First-principles data

formula; symmetry; system; theory; result; measured
Cs2MnBr5; P4/mmm; transition: Néel; r²SCAN linear response; "Curie-Weiss temperature from linear response -192 K; width of the magnon spectrum calculated by linear response 26 meV; spin-wave speed c from linear-response exchange parameters 21.1 km s⁻¹"; -
Co4CuFeS6; C222; -; r²SCAN linear response; Curie-Weiss temperature from linear response -876 K; -
CoF3; C2/c; transition: Néel; PBE+U linear response; "Curie-Weiss temperature from linear response -457 K; width of the magnon spectrum calculated by linear response 73 meV; spin-wave speed c from linear-response exchange parameters 24.6 km s⁻¹"; -
NiO; P-3m1; transition: Néel; r²SCAN linear response; "Curie-Weiss temperature from linear response -472 K; width of the magnon spectrum calculated by linear response 179 meV; spin-wave speed c from linear-response exchange parameters 56.1 km s⁻¹"; NiO (Fm-3m): Curie-Weiss temperature = -1310 K, highest magnon energy = 117 meV (roughly, at 78 K, by inelastic neutron scattering, on a crystal with four domains)
beta-Cl3Ti; -; -; r²SCAN linear response; Curie-Weiss temperature from linear response -549 K; -
YbMn2Sb2; P-3m1; -; r²SCAN linear response; Curie-Weiss temperature from linear response -1145 K; -
Co3Fe2Y; P6/mmm; transition: Curie; PBE linear response; "Curie-Weiss temperature from linear response 1777 K; width of the magnon spectrum calculated by linear response 850 meV; magnon stiffness (linear response) 584 meV Å²"; -
FeLiO2; I-42d; transition: Néel; r²SCAN linear response; "Curie-Weiss temperature from linear response -1436 K; width of the magnon spectrum calculated by linear response 172 meV; spin-wave speed c from linear-response exchange parameters 57.4 km s⁻¹"; -